DFT results

Ti6CN5 [C2/m] | MACE-MPA-0 (machine-learned potential) | cell volume per atom 9.6 Å3/atom
ZnCdSSe [Pmm2], biaxially strained by +1.5% in the (100) plane | DFT (PBEsol) | calculated E_g^dir 0.739 eV; vs expt.: Cd0.5Zn0.5S0.5Se0.5 (wurtzite, P63mc): band gap 2.45 eV (film, 300 K, optical transmission)
AlInN2 [R3m] | r2SCAN meta-GGA (remark: doubtful: it includes the strain energy of another functional's geometry) | ΔE_f -0.72 eV atom⁻¹
brookite (titanium dioxide), biaxially strained by +1.2% in the (001) plane | GFN1-xTB (tight binding) | cell volume per atom 9.8 Å3/atom; vs expt.: unstrained TiO2 (Pbca): volume 10.72 Å³/atom (diffraction)